{"compound": "C₄GeSi₄Sn", "space_group": "P3m1, no. 156", "system": "under biaxial strain of +1% in the (101̄0) plane", "method": "GGA-PBEsol", "volume [Å³/atom]": 13.3}
{"compound": "Br₂ClCsSc", "space_group": "P4/mmm, no. 123", "system": "+2.25% biaxial (110) strain at constant perpendicular cell length", "method": "GGA-PBEsol", "density of states within about 0.2 eV of the Fermi level [states/eV per atom]": 0.576, "energy relative to the unstrained cell [meV/atom]": 6.597, "mean in-plane stress, positive in tension [GPa]": 1.610}
{"compound": "CHf₂N₆Zr₅", "space_group": "Cm, no. 8", "system": "under biaxial strain of +1.2% in the (001) plane", "method": "GGA-PBEsol", "density of states within about 0.4 eV of the Fermi level [states/eV per atom]": 0.298, "energy relative to the unstrained cell [meV/atom]": 5.240, "mean in-plane stress, positive in tension [GPa]": 5.921}
{"compound": "MnZnOS", "space_group": "P3m1", "system": "-1.5% uniaxial strain along [0001]", "method": "GGA-PBE", "remark": "doubtful", "calculated band gap [eV]": 0.16}
{"compound": "Hf₃Nb₃Si₂", "space_group": "R32, no. 155", "method": "MACE-MPA-0 (machine-learned potential)", "bulk modulus [GPa]": 177}
{"compound": "BaO₉Sr₂Zr₃", "space_group": "P4/mmm, no. 123", "method": "r2SCAN meta-GGA", "remark": "doubtful", "hole mass (harmonic mean over directions) [m_e]": 1.498}
{"compound": "Hg₂SSe", "space_group": "R3̄m, no. 166", "method": "PET-OMat-S (machine-learned potential)", "bulk modulus [GPa]": 59}
{"compound": "CrN₂Nb", "space_group": "R3̄m, no. 166", "system": "under 5 GPa", "method": "GGA-PBEsol", "lattice constant a [Å]": 3.025, "lattice constant c [Å]": 14.06, "density [g/cm³]": 7.734, "mean distance to the nearest neighbour [Å]": 2.074, "shortest distance from Cr to its first shell of neighbours [Å]": 2.043, "longest distance from Cr to its first shell of neighbours [Å]": 2.043}
{"compound": "SnGe2SiO8", "space_group": "C2/m", "system": "-1.5% biaxial strain in the (001) plane", "method": "r2SCAN+D3(BJ)", "electron effective mass [m_e]": 0.31}
{"compound": "As₂Se₃ (arsenic selenide)", "space_group": "C2/m, no. 12", "system": "+2% axial strain in the [001] direction", "method": "DFT-LDA", "electron effective mass [m_e]": 0.21, "lab value": "unstrained As2Se3 (phase not stated): electron mass 0.36 m_e"}
{"compound": "rhombohedral BFO", "system": "under 2.5 GPa", "method": "r2SCAN meta-GGA", "volume [Å³/atom]": 12.2, "lab value": "BiFeO3 (R3c) at ambient pressure: volume 12.46 Å³/atom (298 K, diffraction)"}
{"compound": "Co₂Fe₄NiPt", "space_group": "C2/m, no. 12", "method": "GGA-PBE", "volume [Å³/atom]": 12.1}
{"compound": "Al₄InN₈Sc₃", "space_group": "R3̄m, no. 166", "system": "at the lattice parameters of Sc₃GaAl₄N₈", "method": "DFT-LDA", "calculated smallest direct gap [eV]": 1.286}
{"compound": "Al₂GaIn₃P₆", "space_group": "P3m1, no. 156", "method": "GGA-PBE", "remark": "doubtful: it includes the strain energy of another functional's geometry", "formation energy [eV/atom]": -0.37}
{"compound": "AuITe₂", "space_group": "Pmma, no. 51", "system": "under biaxial strain of +1.2% in the (001) plane", "method": "GGA-PBE", "volume [Å³/atom]": 33.3, "lab value": "unstrained AuITe2 (Pmma): volume 30.24 Å³/atom (diffraction)"}
{"compound": "Ge₃N₈Sn₃", "space_group": "C2, no. 5", "system": "+0.5% axial strain in the [100] direction", "method": "HSE06@PBE", "calculated band gap [eV]": 1.80}